Q: What does r²SCAN+SOC give for CaLaPdZn2 (space group Imm2, orthorhombic) (biaxially strained by -1.2% in the (100) plane)?
A: The cell volume per atom is 22.1 Å3/atom.

Task: estimate the r²SCAN result for NbWMo2 (space group P4/mmm, tetragonal).
Answer: elastic stiffness constant C13 156.8 GPa, elastic stiffness constant C33 466.8 GPa, elastic stiffness constant C44 94.38 GPa, Hill-averaged Poisson ratio 0.307, longitudinal sound velocity vl (polycrystalline) 5.884 km s⁻¹ and S-wave velocity of the polycrystalline material 3.106 km s⁻¹

Task: estimate the LDA result for Zr2PtS6 (space group P-3m1, trigonal) (+3% uniaxial deformation along [1-100]).
Answer: elastic strain energy 8.118 meV per atom and uniaxial tensile stress (negative in compression) 4.412 GPa

Q: What does r²SCAN give for ordered InP0.75As0.25 (space group P3m1, trigonal) (uniaxial [0001] strain of +2.4%, laterally clamped) (remark: without LO-TO splitting)?
A: The ω_max(Γ) is 319 cm⁻¹.

Experiment gives unstrained In2S3 (β, I41/amd) a band gap of 2.0 eV (direct).
Q: What does DD-r²SCANH give for corundum-type diindium trisulfide (biaxially strained by +0.5% in the (10-10) plane)?
A: The theoretical Eg is 1.73 eV.

Q: What does r²SCAN give for Sc3GeC (space group Pm-3m, cubic)?
A: The density of states N(E) averaged over approximately EF ± 0.4 eV is 0.434 states/eV per atom and the highest zone-center phonon frequency of the computed cell is 579.8 cm⁻¹.

Task: estimate the r²SCAN+D3(BJ)-ATM result for Ag2ZnSiO4 (space group Pc, monoclinic).
Answer: theoretical Eg 1.06 eV

Q: What does SevenNet-l3i5+D3(BJ) (machine-learned potential) give for SrPbSO6 (space group P312, trigonal)?
A: The frequency of the lowest Γ-point optical mode (negative values denote imaginary frequencies) is 57.36 cm⁻¹.

Q: What does WC give for YNiHgGe2 (space group I-4m2) (+2.25% biaxial strain in the (001) plane)?
A: The cell volume per atom is 18.6 Å3/atom.

Experimentally, Fe0.2Ni0.8 (alloy, Fm-3m) has a saturation moment per atom of 1.06 μB (magnetization below 5 K).
Task: estimate the PBEsol+SOC result for FeNi4 (space group I4/m, tetragonal).
Answer: magnetic moment per atom 1.02 μB/atom

Q: What does MACE-MPA-0 (machine-learned potential) give for Y2Ir2Cu (space group Immm, orthorhombic)?
A: The Voigt–Reuss–Hill shear modulus is 39.62 GPa, the polycrystalline Young's modulus (Hill) is 106.3 GPa, the Hill-averaged Poisson ratio is 0.342, the longitudinal sound velocity vl (polycrystalline) is 3.979 km s⁻¹, the S-wave velocity of the polycrystalline material is 1.949 km s⁻¹ and the Debye characteristic temperature from elastic data is 240.4 K.

Task: estimate the rVV10 result for TiSn3S6Te2 (space group P3m1) (-1.5% uniaxial strain along [11-20]).
Answer: frequency of the lowest Γ-point optical mode (negative values denote imaginary frequencies) 15.73 cm⁻¹

Task: estimate the WC result for ordered CdS0.2Te0.6Se0.2 (space group P1, triclinic) (remark: doubtful: it includes the strain energy of another functional's geometry).
Answer: E_f -0.45 eV/atom

Task: estimate the r²SCAN result for Zr2TiAu (space group P4/mmm, tetragonal).
Answer: density of states N(E) averaged over approximately EF ± 0.2 eV 0.858 states/eV per atom, average Fermi velocity 2.627 10⁵ m/s, Voigt–Reuss–Hill shear modulus 45.21 GPa, polycrystalline Young's modulus (Hill) 120.5 GPa, elastic stiffness constant C11 183.7 GPa and elastic stiffness constant C12 64.63 GPa

Q: What does PBEsol give for ordered Mg0.4Cd0.2Zn0.4O (space group R3m, rhombohedral)?
A: The hole effective mass mh* harmonically averaged over directions is 0.586 mₑ.

Task: estimate the LDA result for Ge2Si (space group I4/mcm, tetragonal).
Answer: cell volume per atom 17.3 Å3/atom

Task: estimate the r²SCAN result for Ag2GaAlSe4 (space group I-42m).
Answer: cell volume per atom 24.7 Å3/atom

Q: What does PBEsol give for Mg2CdZnO4 (space group R-3m)?
A: The cell volume per atom is 10.3 Å3/atom.

Q: What does r²SCAN+SOC give for Pb3GeSe4 (space group P4/mmm, tetragonal)?
A: The cell volume per atom is 27.7 Å3/atom.

Q: What does r²SCAN give for HfVC (space group Fmmm)?
A: The cell volume per atom is 12.3 Å3/atom.

Task: estimate the PBEsol result for ordered Ge0.2Si0.8C (space group Imm2, orthorhombic).
Answer: B0 214 GPa

Task: estimate the r²SCAN result for Pt3Rh (space group Pm-3m, cubic).
Answer: cell volume per atom 14.9 Å3/atom

Q: What does r²SCAN give for CaIr2BP (space group I4mm, tetragonal)?
A: The c-axis resistivity–mean free path product is 16.90 10⁻¹⁶ Ω m².

Task: estimate the r²SCAN+D4+SOC result for Sr4AsP11 (space group P1).
Answer: cell volume per atom 23.5 Å3/atom